compound	symmetry	case	experiment	theory	volume [Å³ per atom]
Hf3ZrSi4S4	I4mm	-	-	CHGNet 0.3.0+D3(BJ) (machine-learned potential)	16
zinc-blende ZnS	-	-	volume 20.51 Å³/atom (diffraction)	GGA-PBEsol	19
GaAlP2	R3m	-3.6% biaxial strain in the (0001) plane	-	CHGNet 0.3.0 (machine-learned potential)	20
Nb3P	I-42m	-	-	PET-OMat-S (machine-learned potential)	17
w-boron nitride	P63mc	+2% axial strain in the [0001] direction	unstrained BN (F-43m): volume 5.91 Å³/atom (diffraction)	GGA-PBEsol	6
Pb3Sn2S5	C2/m	-	-	LDA	25
Ge7Si	P3m1	(0001) plane strained biaxially by +3%	-	GGA-PBE	25
Ga3AlPAs3	Cm	-	-	GGA-PBE	23
AgInCuSn	Pm	-1.2% biaxial strain in the (001) plane	-	GGA-PBEsol	19
InAlPSb	P3m1	-	-	GGA-PBEsol	27
Ta5Ge3	P63/mcm	-	-	PET-OMat-S (machine-learned potential)	17
CsKHCl	P4mm	+2.4% axial strain in the [001] direction	-	GGA-PBEsol	33
CsCl-type RuGa	-	-	volume 13.64 Å³/atom (diffraction)	GGA-PBEsol	13
cubic perovskite calcium metastannate	Pm-3m	-	volume 12.28 Å³/atom (diffraction)	rigid-ion Morse (force field)	13
FePt2Ni9	P4/mmm	(110) plane strained biaxially by +1%	-	EAM (force field)	11
FeCoNi2B4	Pm	-2.4% uniaxial strain along [100]	-	SevenNet-l3i5 (machine-learned potential)	8
α-gallium sesquioxide	R-3c	(0001) plane strained biaxially by +1.2%	unstrained Ga2O3 (C2/m): volume 10.44 Å³/atom (273 K, diffraction)	r²SCAN	10
beta-carborundum	-	(111) plane strained biaxially by +1%	unstrained SiC (F-43m): volume 10.35 Å³/atom (diffraction)	GGA-PBEsol	11
L12 MnPt3	Pm-3m	at 6 GPa	MnPt3 (Pm-3m) at ambient pressure: volume 14.80 Å³/atom (diffraction)	r²SCAN	15
TaNbZr2Si4	Pmmm	under an applied pressure of 2.5 GPa	-	LAK	17
Na2PtO2	Immm	(001) plane strained biaxially by +2.4%	unstrained Na2PtO2 (Immm): volume 13.71 Å³/atom (diffraction)	LDA	13
In3AlSb3As	Pmmm	+1.6% axial strain in the [100] direction	-	GGA-PBE	27
Cd2SeTe	P3m1	-	-	GGA-PBE	33
Ta2TiVC4	P2/m	-	-	PET-OMat-S (machine-learned potential)	10